Computed values

When monoclinic UNa2GeO6 [P2_1/m, monoclinic] is calculated with r²SCAN+rVV10, the formation energy is -2.50 eV/atom.

When monoclinic IrAg3La2Ca3F18 [Pm, monoclinic] is calculated with PBE0, the magnetic moment is 0.00 μB/atom.

We ran r²SCAN on Cd5TeS4 [I-4m2] and found that its magnetic moment is 0.00 μB/atom.

We ran r²SCAN on a (100)-oriented surface of cubic Ga3Se4 [P-43m, cubic] (remark: on (100), O next to Ga, H to Se) and found that its energy barrier for H2O dissociation from the molecularly adsorbed state (r²SCAN) is 1.15 eV, its r2SCAN H2O(g) dissociative chemisorption barrier is 0.46 eV, its dissociative chemisorption energy of H2O with fragments on neighbouring sites at the r²SCAN level is 0.40 eV and its energy of the H2O dissociation transition state with the r2SCAN functional is 0.462 eV.

We ran r²SCAN, against HSE06's band edges on Mg on Al's site in InAl3As4 [P-43m] and found that its defect acceptor level above the valence band edge is 0.12 eV and its depth of the deepest CTL from the closest band edge is 0.12 eV.

We ran r²SCAN+rVV10 on a (11-26)-oriented surface of rhombohedral In2Hg2S [R-3m, rhombohedral] and found that its surface energy σ is 0.54 J/m².

When monoclinic W3La2O12 [C2/c, monoclinic] is calculated with HSE, the calculated direct band gap is 5.47 eV, the density ρ is 6.50 g/cm^3 and the energy relative to the most stable decomposition products is -19 meV per atom. Experimentally, it has a density of 6570 kg/m³.

When rhombohedral NiZn7Hg8O16 [R-3m, rhombohedral] is calculated with r²SCANh, the V/N is 13.3 Å³ per atom.

We ran HSE on tetragonal Ga2GeSe [I-42d, tetragonal] and found that its calculated direct band gap is 1.19 eV and its calculated fundamental gap including spin–orbit effects is 1.08 eV.

When a (116)-oriented surface of tetragonal In7Pt2Sc [I4/mmm, tetragonal] is calculated with r²SCAN, the surface energy σ is 0.87 J/m².

We ran r²SCAN+rVV10 on the (11-20) surface of BaTaSe3 [P63/mmc] and found that its electron work function is 3.97 eV.

When orthorhombic CsC2N3 [Pbcm, orthorhombic] is calculated with r²SCAN, the density ρ is 2.65 g/cm^3, the energy relative to the most stable decomposition products is 124 meV per atom and the cohesive energy E_c is 5.17 eV/atom.

When hexagonal Sn3Ir2 [P6_3/mmc, hexagonal] is calculated with GGA-PBEsol, the magnetic moment is 0.00 μB/atom.

We ran DD-RSH-CAM, as a correction to r²SCAN on the (100) surface of Pb3(PO4)2 [C2/c] and found that its E_vac − E_CBM (DD-RSH-CAM) is 1.14 eV and its DD-RSH-CAM ionization energy (IE) of the lowest-energy facet is 7.06 eV.

When a (110)-oriented surface of tetragonal Pd4SrSi4 [I4/m, tetragonal] is calculated with r²SCAN, the electron work function is 2.63 eV.

When orthorhombic BeCd2O3 [Cmc2_1, orthorhombic] is calculated with r²SCAN, the density ρ is 6.47 g/cm^3, the energy relative to the most stable decomposition products is 82 meV per atom and the cohesive energy E_c is 4.16 eV/atom.

When orthorhombic CoNd2C [Immm, orthorhombic] is calculated with r²SCAN (remark: 4f moments left out), the magnetic moment is 0.00 μB/atom.

We ran r²SCAN+rVV10 on rhombohedral Sc4SiTe3 [R-3m, rhombohedral] and found that its calculated electronic band gap is 0.00 eV.

When a (010)-oriented surface of orthorhombic BiCa2Na3O6 [Fddd, orthorhombic] is calculated with DD-RSH-CAM, as a correction to r²SCAN, the DD-RSH-CAM ionization potential is 6.81 eV and the E_vac − E_CBM (DD-RSH-CAM) is 1.94 eV.

We ran r²SCAN+rVV10 on a (11-2)-oriented surface of triclinic Ti4Ca4O11 [P1, triclinic] and found that its surface energy σ is 1.37 J/m².

When In7SbSe20 [P1] is calculated with r²SCAN+rVV10, the density ρ is 5.15 g/cm^3 and the cohesive energy E_c is 3.08 eV/atom.

When a (102)-oriented surface of tetragonal Bi2YO4Br [P4/mmm, tetragonal] is calculated with r²SCAN (remark: on (102), next to Bi and O), the dissociative chemisorption energy of H2 with fragments on neighbouring sites at the r²SCAN level is -0.29 eV.

When tetragonal Mn2CaGe2 [I4/mmm, tetragonal] is calculated with r²SCAN, the maximum magnetic moment on an individual atom is 3.68 μB, the spontaneous magnetization is 0.00 T, the modulus of the electron spin polarization P(E_F) is 0.00 % and the ferromagnetic stabilization energy relative to the lowest competing magnetic order is -185 meV per magnetic atom. In experiments on it, the ordered moment is 2.67 μB (for Mn, 2 K, neutron powder diffraction).

We ran r²SCAN+rVV10 on the (102) surface of NaGaCl4 [P212121] (remark: perhaps lowered by a distortion) and found that its surface energy σ is 0.21 J/m².

We ran r²SCAN+rVV10 on a (001)-oriented surface of monoclinic CsI4 [P2_1/c, monoclinic] and found that its surface energy σ is 0.16 J/m².

We ran r²SCAN on orthorhombic AlLuB4 [Cmmm, orthorhombic] and found that its formation energy is -0.54 eV/atom.

We ran r²SCAN on the (10-14) surface of HfZrN2 [R-3m] (remark: on (10−14), O next to Zr, H to N and Zr) and found that its energy barrier for H2O dissociation from the molecularly adsorbed state (r²SCAN) is 0.24 eV and its energy of the H2O dissociation transition state with the r2SCAN functional is -0.46 eV.

We ran r²SCAN on a (101)-oriented surface of tetragonal CuPdLaSi2 [I-4m2, tetragonal] and found that its surface energy σ is 1.48 J/m².

We ran r²SCAN on orthorhombic Be2PN3 [Cmc2_1, orthorhombic] and found that its Fröhlich α_e is 0.90, its large electron polaron binding energy is 118.8 meV, its large-polaron mass m_pol (electrons) is 0.677 m_0, its Fröhlich α_h is 1.21, its large hole polaron binding energy is 160.0 meV and its hole large-polaron effective mass is 1.302 m_0.

When monoclinic SnZnLa2O6 [P2_1/c, monoclinic] is calculated with HSE, the calculated direct band gap is 4.74 eV, the density ρ is 7.07 g/cm^3 and the energy relative to the most stable decomposition products is 35 meV per atom.

When cubic AlTi6Sb [Pm-3, cubic] is calculated with GGA-PBEsol, the shear modulus of elasticity is 46 GPa and the E-modulus is 123 GPa.

When hexagonal Rh3SmSi2 [P6/mmm, hexagonal] is calculated with r²SCAN, the density ρ is 8.86 g/cm^3, the energy relative to the most stable decomposition products is 45 meV per atom and the density of states at the Fermi level is 0.24 per eV per atom.